Computed values

| Crystal | Symmetry | System | Method | Remark | Ionization energy [eV] | measured |
|---|---|---|---|---|---|---|
| ScCu₂AlO₄ | C2/m | (010) face, 4.5 Å thick | PBEsol | - | 4.4 | - |
| rock-salt PbSe | Fm3̄m | (001) face, 12.3 Å thick | PBEsol | - | 4.5 | - |
| TiSiO₄ | Pmc2₁ | (010) face, 15.3 Å thick | PBEsol | - | 6.5 | - |
| 3R-MoS₂ | - | 2D sheet, 3L | HSE06@PBE | doubtful | 5.5 | MoS2 (2H monolayer, P63/mmc): ionisation energy 6.02 eV (monolayer, UPS) |
| Pb₃CdS₄ | R3̄m | (112̄0) face, 6.1 Å thick | HSE06 | - | 5.1 | - |
| HfO₂ | Pbca | (001) face, 10.1 Å thick | PBEsol | - | 7.2 | - |
| BiCuSeO | P4/nmm | (100) surface, 3.9 Å film | vdW-DF-cx | - | 3.9 | - |
| ordered InTe₀.₅Se₀.₅ | Cm | 2D sheet, thickness 1 layer | r²SCAN+D3(BJ) | - | 5.9 | - |
| SnSi₅ | P3m1 | (112̄0) face, 7.9 Å thick hydrogen-passivated film | PBE | - | 4.7 | - |
| TiSnSe₄ | Imma | (110) face, 5.2 Å thick | r2SCAN | - | 5.8 | - |
| ordered MoS₁.₅Se₀.₅ | Cm | 2D sheet, 2L | LDA | doubtful | 5.9 | - |
| CaZn2P2 | P-3m1 | (11-20) surface, 4.0 Å film | HSE06 | - | 4.9 | CaZn2P2 (P-3m1): ionisation energy 5 eV (powder, photoelectron yield spectroscopy) |
| zinc-blende GaP | F-43m | (110) surface, 7.7 Å film | PBE+D3 | - | 5.4 | ionisation energy 5.95 eV ((110) face) |
| fergusonite YNbO₄ | C2/c | (010) face, 16.4 Å thick | r2SCAN | - | 7.4 | - |
| ZnSiSb2 | R3m | (11-20) surface, 4.3 Å film | r²SCAN+SOC | - | 5.2 | - |
| ordered Sn₀.₅Ge₀.₅ | P6₃mc | (112̄0) face, 8.6 Å thick hydrogen-passivated film | r2SCAN | - | 4.8 | - |